With DFT-HSE06, we obtain for cubic InP(110) in F4̄3m (film 14.5 angstroms in thickness) an electron affinity of 3.87 eV. When the (110) surface of InP (F-43m) is measured, the electron affinity is 4.4 eV ((110) face, derived from the photoelectric threshold). With DFT-r2SCAN, we obtain for the (110) surface of Fr2Te3 in Cmc21 (6.9 Å film) an electron affinity of 2.68 eV. With DFT-HSE06, we obtain for InAgSeTe(010) in Cc (film 4.4 angstroms in thickness) an electron affinity of 3.68 eV. Calculations on In₅Cl₃I₂(100) in C2/m (film 6.3 angstroms in thickness) with HSE03 yield an electron affinity of 2.74 eV. Calculations on alpha-quartz SiO₂(0001) in P3₂21 (film 9.1 angstroms in thickness) with HSE06@PBE yield an electron affinity of 4.01 eV. As measured, SiO2 (phase not stated) has an electron affinity of 0.9 eV. Calculations on a sheet of HfPtS4 in C2/m (1 layer) with DFT (LDA) yield an electron affinity of 5.01 eV. With DFT-HSE06, we obtain for the (100) surface of KBH4 in P42/nmc (7.0 Å film) an electron affinity of 1.00 eV. With DFT-HSE06, we obtain for SnRbCl₃(010) in Amm2 (film 15.2 angstroms in thickness) (remark: doubtful: the cells may differ in a second way, such as a distortion that only some of them made, so their differences needn't come from the stated change) an electron affinity of 2.67 eV. Calculations on a 2D sheet of TiHfS₂Se₂ with DFT-r2SCAN yield an electron affinity of 5.45 eV. With TASK, we obtain for a 2D sheet of PbO in P6₃mc (2-layer stack) (remark: doubtful) an electron affinity of 1.06 eV. With DFT (LDA), we obtain for Pb₂SeTe(010) in Pmn2₁ (film 12.6 angstroms in thickness) (remark: doubtful: the cell's symmetry or starting geometry may have kept it from a lower structure) an electron affinity of 4.11 eV. With AM05, we obtain for α-Mg₂C₃(001) (film 7.4 angstroms in thickness) an electron affinity of 2.18 eV. With DFT-PBEsol, we obtain for alpha-VAgO₃(001) (film 5.3 angstroms in thickness) an electron affinity of 5.23 eV. Calculations on a sheet of ScSbSe2Te in Cm (2 layers) with DFT (LDA) (remark: doubtful) yield an electron affinity of 4.17 eV. Calculations on a 2D sheet of UO₂Br in Cmcm (layer number N = 1) with rev-vdW-DF2+U yield an electron affinity of 5.72 eV. With DFT-HSE06, we obtain for CrSrBaO₄(010) in P2₁/m (film 14.4 angstroms in thickness) an electron affinity of 1.93 eV. With HISS+SOC, we obtain for SnGa₂Te(110) in I4̄2d (film 10.9 angstroms in thickness) an electron affinity of 3.83 eV. Calculations on the (010) surface of RbCaBrI2 in P21/m (6.9 Å film) with PBEsol+D3(BJ) yield an electron affinity of 2.44 eV. Calculations on YAsSe(010) in Pnma (film 3.9 angstroms in thickness) with HSE12s yield an electron affinity of 4.84 eV. With HSEsol, we obtain for HgAg₂SiS₃Te(010) in Cm (film 11.9 angstroms in thickness) an electron affinity of 4.45 eV. With DFT-PBEsol, we obtain for BiAuSr(110) in F4̄3m (film 10.0 angstroms in thickness) an electron affinity of 3.03 eV. With optPBE-vdW, we obtain for the (100) surface of PbCuF4 in C2/m (11.7 Å film) an electron affinity of 6.25 eV. With sX-LDA, we obtain for a sheet of HfZrS2Se2 in Cm (3 layers) (remark: doubtful) an electron affinity of 5.36 eV. Calculations on MoKPO₅Cl(100) in P4/nmm (film 12.9 angstroms in thickness) with DFT-PBEsol yield an electron affinity of 4.57 eV.